Calculated properties

[LDA] Pd3Sn (R-3m): volume = 15.3 Å³/atom; vs expt.: Pd3Sn (Pm-3m): volume 15.61 Å³/atom (diffraction)
[PBEsol] VFePt2 (Pmmn, orthorhombic) (remark: doubtful): volume = 13.4 Å³/atom
[OFR2] Ba2Hf2ZrO8 (C2/m): volume = 16.1 Å³/atom
[HSE06] ordered BaPt2As0.75P0.25 (C222, orthorhombic): volume = 27.4 Å³/atom
[r²SCAN] Ni3Sn2Bi (Cmcm): volume = 17.7 Å³/atom
[PET-MAD-S 1.6 (machine-learned potential)] Nb6Ag3Hg (Amm2): volume = 18.1 Å³/atom
[PBEsol] Mn4Ni5PdCu2 (I4mm, tetragonal): volume = 11.8 Å³/atom
[r²SCAN] BaPbMgF6 (Cmcm, orthorhombic): volume = 14.1 Å³/atom
[PBEsol] Zr4P3O (Cmmm, orthorhombic): volume = 16.5 Å³/atom
[PBEsol] Mg3Ir2Cu (Cmmm, orthorhombic): volume = 14.7 Å³/atom
[PBEsol] TiRh2Sn (I4/mmm, tetragonal): volume = 15.3 Å³/atom
[PBEsol+SOC] TaRh (Pmma, orthorhombic): volume = 15.4 Å³/atom
[HSE06] Cu4AlGa2BS8 (C2, monoclinic): volume = 17.6 Å³/atom
[AM05] ordered Mg0.375Zn0.625O (Pm, monoclinic): volume = 12.0 Å³/atom
[PBEsol] Au6ZnCu (P4/mmm, tetragonal): volume = 16.0 Å³/atom
[PBEsol] ZrFe4SiGe (Cmmm, orthorhombic): volume = 12.6 Å³/atom
[PBEsol] In2PAs (Pca21): volume = 24.2 Å³/atom
[MACE-MPA-0 (machine-learned potential)] Zr2TaNb2Fe (C2/m): volume = 18.7 Å³/atom
[r²SCAN] ordered Hg0.75Cd0.25Te (Pc, monoclinic): volume = 35.5 Å³/atom
[PBEsol] NaZn4P3 (C2/m, monoclinic): volume = 18.1 Å³/atom
[PBEsol] YLu2Ni3In3 (Amm2, orthorhombic): volume = 18.9 Å³/atom
[PET-OMat-S (machine-learned potential)] Nb2IrAl3 (P6_3/mmc, hexagonal): volume = 15.8 Å³/atom
[PET-OMat-S (machine-learned potential)] PdNiCu4 (P4/mmm, tetragonal): volume = 12.2 Å³/atom
[HSE06] GaAlNSb (Cc, monoclinic): volume = 17.8 Å³/atom